Simulation summary

## NaLiBeGeSe4 in I-4, under uniaxial strain of -1% in the [001] direction
revTPSS results
mean electron effective mass: 0.68 m_e

## PtNb2S6 in C2/m
GAM results
remark: doubtful: it includes the strain energy of another functional's geometry
formation energy: -0.47 eV/atom

## Ba2AgLiTe2F2 in P-4m2
PBEsol results
elastic constant C13: 35.32 GPa
elastic constant C33: 49.00 GPa
elastic constant C44: 29.27 GPa
Poisson's ratio (Hill average): 0.284
longitudinal speed of sound in a polycrystal: 3.544 km/s
transverse speed of sound in a polycrystal: 1.948 km/s

## ScHSSe in Cmc21, +2% biaxial strain in the (010) plane
HSEsol results
calculated smallest direct gap: 2.440 eV
median energy of the optical transitions: 5.969 eV

## MoRh8 in I4/mmm
PBEsol results
volume: 13.8 Å³/atom

## La3CuO6 in P2/m
SevenNet-0+D3(BJ) (machine-learned potential) results
shear modulus (Hill average): 44.59 GPa
Young's modulus (Hill average): 118.5 GPa
Poisson's ratio (Hill average): 0.329
longitudinal speed of sound in a polycrystal: 5.181 km/s
transverse speed of sound in a polycrystal: 2.616 km/s
elastic Debye temperature: 356.6 K

## W3ZrS6Te2 in Imm2, +2% uniaxial strain along [001], other dimensions held
r²SCAN+D3(BJ) results
mean distance to the nearest neighbour: 2.483 Å
shortest distance from Te to its first shell of neighbours: 2.729 Å
longest distance from Te to its first shell of neighbours: 2.744 Å

## C22H10Cl4N2 in P-1, at 4 gigapascals
rVV10 results
mean electron effective mass: 1.17 m_e

## Li3AsSSe3 in Cm
PBEsol results
formation energy: -0.72 eV/atom

## BaBiSe2F in P4/nmm, under uniaxial strain of +1.5% in the [110] direction
r²SCAN results
mean electron effective mass: 0.16 m_e

## NbZr2SiC4 in P3m1, fixed NbTi2SiC4 cell
HSE06 results
density of states within about 0.2 eV of the Fermi level: 0.272 states/eV per atom

## CTe2 in P-3m1
SCAN+rVV10 results
volume: 20.8 Å³/atom

## SnSi3O6 in R3, R3 ordering, 50% unlike pairs
rev-vdW-DF2 results
energy relative to the R3 order with 46% unlike pairs: -216.3 meV/atom

## BaSbO3 in C2/m
rSCAN results
formation energy: -2.28 eV/atom

## MoReS4 in Pmmn
LDA results
remark: doubtful: it includes the strain energy of another functional's geometry
formation energy: -0.78 eV/atom

## Sr2Ba2Mg2P2BiSb in Cm
HSE06 results
calculated smallest direct gap: 1.030 eV
hole mass (harmonic mean over directions): 0.383 m_e

## PtPd3Ge4 in Pm
PET-MAD-S 1.6 (machine-learned potential) results
lowest optical phonon at the zone centre (negative if imaginary): 71.87 cm⁻¹

## PdNiSn6 in P-1
PET-OMat-S (machine-learned potential) results
lowest optical phonon at the zone centre (negative if imaginary): 28.83 cm⁻¹

## Pb2Cd2ZnSe5 in Cm
HSE06 results
calculated smallest direct gap: 2.055 eV

## Ti4Si5Ge3 in Cm
r²SCAN results
volume: 14.9 Å³/atom

## AuS in P21/c
r²SCAN results
bulk modulus: 53 GPa

## LaKSeTe in R3m
PET-OMat-S (machine-learned potential) results
formation energy: -1.66 eV/atom

## BaSrPbF6 in Imm2
HSE06 results
calculated smallest direct gap: 6.780 eV

## SiCl4 in I-43m
r²SCAN+D4 results
hole mass (harmonic mean over directions): 2.254 m_e

## NiCu3 in Pmm2, fixed AuCu3 cell
OFR2 results
density of states within about 0.2 eV of the Fermi level: 0.646 states/eV per atom
mean Fermi velocity: 3.973 10⁵ m/s

## LaMnGe in Pmmn, ↑↑ spin arrangement
HSE06 results
density of states within about 0.4 eV of the Fermi level: 0.455 states/eV per atom
spin polarisation near the Fermi level: -45.14 %
largest spin moment on one atom: 3.844 μB
observed: LaMnGe (P4/nmm): ordered moment = 2.41 μB (for Mn, 280 K, neutron powder diffraction)

## Mn2NiGe in P4/mmm
LDA results
formation energy: -0.07 eV/atom

## Cu5AgNi2 in I4/mmm
r²SCAN results
density of states within about 0.2 eV of the Fermi level: 0.536 states/eV per atom
shear modulus (Hill average): 55.02 GPa
Young's modulus (Hill average): 148.6 GPa
elastic constant C11: 210.3 GPa
elastic constant C12: 132.9 GPa
elastic constant C13: 151.7 GPa

## Ge2SSe in P4/mmm
LDA results
bulk modulus: 73 GPa

## PtCu6Tl in P-6m2
WC results
remark: doubtful: it includes the strain energy of another functional's geometry
formation energy: 0.08 eV/atom

## Hf3TiO8 in Pmmm
rev-vdW-DF2 results
volume: 10.4 Å³/atom

## Ta3VO8 in I-42m
r²SCAN+D3(BJ)-ATM results
density of states within about 0.4 eV of the Fermi level: 0.331 states/eV per atom
spin polarisation near the Fermi level: 96.65 %
largest spin moment on one atom: 2.063 μB